DFT results

[r2SCAN+rVV10] LiGaGe-type LiBeSb: lattice thermal conductivity κa at 300 K from r2SCAN BTE calculations = 9.78 W/mK, κL along b at 300 K (r2SCAN, phonon BTE) = 9.78 W/mK, lattice contribution to the c-axis thermal conductivity at 300 K from Boltzmann transport theory at the r2SCAN level = 11.93 W/mK, Λ at κ_cum/κL = 0.5 (r2SCAN phonon BTE, 300 K) = 43.8 nm, isotopically pure average lattice thermal conductivity at 300 K (r2SCAN, BTE) = 10.72 W/mK, four-phonon scattering fraction for heat-carrying modes at 300 K from the Boltzmann transport equation with r2SCAN = 17.0 %
[r2SCAN+rVV10] CdPo in F4̄3m: atomic volume = 37.7 A^3/atom [observed: volume = 37.01 Å³/atom (diffraction)]
[r2SCANh] ZnSn(BO₃)₂ in R3̄: net magnetic moment μ = 0.00 μB/atom
[DFT-r2SCAN] HfCuCd2 in I4/mmm: compression modulus = 104 GPa
[DFT-r2SCAN] AgMn₄Se₈ in F4̄3m: atomic volume = 22.4 A^3/atom
[DFT-r2SCAN] Ta₅Mn₃ in P4/mmm, (104) slab, no spin: E_surf = 2.99 J/m^2
[an optimally tuned hybrid (PBE-based, with a spin-orbit correction)] ZrO₂ in P4₂/nmc: calculated smallest vertical gap minus fundamental gap at the optimally tuned hybrid level = 0.08 eV
[DFT-r2SCAN] Sr₄SnO₆ in R3̄c: lattice thermal conductivity along the most conductive direction at 300 K (BTE, r2SCAN) = 4.70 W/mK